Calculated properties

Formula & Symmetry & Theory & Shear modulus [GPa] & Young's modulus [GPa] & Poisson ratio & Density [g/cm³] & Hydrostatic bulk modulus [GPa] & Universal anisotropy index & experiment \\
\hline
Sc-Cu-In compound Sc$_{12}$Cu$_6$In & Im$\bar{3}$ & r2SCAN & 37.2 & 96.0 & 0.29 & 4.49 & 76.7 & 0.02 & - \\
Tb4PdGa12 & Im-3m & r2SCAN & 59.9 & 146 & 0.22 & 8.31 & 87.2 & 0.01 & - \\
ytterbium dodecaboride & Fm$\bar{3}$m & r2SCAN & 205 & 467 & 0.14 & 4.84 & 215 & 0.24 & density 4.824 g/cm³ (UB12 type), bulk modulus 201.5 GPa (single crystal, 0 K, ultrasonic pulse-echo) \\
barium magnesium niobate & P$\bar{3}$m1 & r2SCAN & 87.7 & 218 & 0.24 & 6.18 & 142 & 0.14 & density 6.211 g/cm³ (hexagonal perovskite, ceramic, X-ray density) \\
Sc$_6$SnGe$_2$Se$_3$ & C2/m & r2SCAN & 44.4 & 111 & 0.25 & 4.93 & 75.7 & 0.68 & - \\
Sr3In2P4 & Pnnm & r2SCAN+rVV10 & 32.0 & 79.0 & 0.23 & 4.27 & 46.0 & 0.85 & density 4.28 g/cm³ (orthorhombic, X-ray density) \\
Zr6CrAs2 & P-62m & r2SCAN & 61.4 & 155 & 0.26 & 6.91 & 106 & 0.28 & - \\
C$_{21}$H$_{30}$CuF$_6$Sb & R3 & r2SCAN+rVV10 & 4.9 & 13.2 & 0.34 & 1.96 & 14.0 & 1.5 & - \\
cobalt gallium rhodium oxide CoGaRhO$_4$ & P4$_1$22 & r2SCAN+U & 72.1 & 193 & 0.34 & 6.53 & 198 & 0.30 & - \\
Zr-Ta-Sn compound ZrTa$_6$Sn$_6$ & P6/mmm & r2SCAN & 87.2 & 213 & 0.22 & 11.6 & 127 & 0.11 & - \\
sodium pentasulfide & Pnma & r2SCAN & 10.7 & 27.2 & 0.27 & 2.11 & 19.7 & 0.26 & density 2.08 g/cm³ \\
low-temperature Ni$_3$Sn$_2$ & - & r2SCAN & 68.1 & 177 & 0.30 & 9.25 & 147 & 0.10 & - \\
TiWP2 & Imm2 & r2SCAN & 120 & 300 & 0.25 & 8.29 & 194 & 0.37 & - \\
BaAg2HfSe4 & I222 & r2SCAN+rVV10 & 11.6 & 31.6 & 0.36 & 6.36 & 35.9 & 0.89 & - \\
Mg4PdAu2 & R-3m & r2SCAN & 35.4 & 92.4 & 0.30 & 7.63 & 78.6 & 0.04 & - \\
yttrium titanium ruthenium silicide YTiRuSi$_2$ & I$\bar{4}$m2 & r2SCAN & 60.2 & 159 & 0.32 & 5.70 & 145 & 0.50 & - \\
Cr$_7$(PO$_4$)$_6$ & P$\bar{1}$ & r2SCAN+U & 68.8 & 178 & 0.29 & 3.83 & 140 & 1.1 & - \\
Sc-Ru-Pd compound Sc$_8$Ru$_2$Pd & Imm2 & r2SCAN & 20.6 & 57.4 & 0.39 & 4.96 & 87.0 & 1.3 & - \\
barium lutetium cobalt oxide BaLuCo$_4$O$_7$ & Pna2$_1$ & r2SCAN+U & 42.3 & 114 & 0.35 & 6.31 & 127 & 0.07 & - \\
indium tin vanadium fluoride InSnVF$_6$ & P1 & r2SCAN+U+rVV10 & 12.1 & 31.5 & 0.30 & 4.69 & 22.2 & 2.2 & - \\
CuSb$_6$O$_8$(SO$_4$)$_2$ & P$\bar{1}$ & r2SCAN+rVV10 & 21.7 & 55.9 & 0.29 & 5.10 & 43.4 & 1.4 & - \\
CH$_3$EuO$_7$S & P4$_1$ & r2SCAN+rVV10 & 30.4 & 78.3 & 0.29 & 3.78 & 61.5 & 0.41 & - \\
Yb-Pb compound YbPb & P4/mmm & r2SCAN & 22.7 & 58.5 & 0.29 & 11.2 & 45.7 & 0.08 & - \\
C18H32O22Y2 & P-1 & r2SCAN+rVV10 & 10.6 & 28.0 & 0.32 & 1.83 & 21.9 & 4.6 & - \\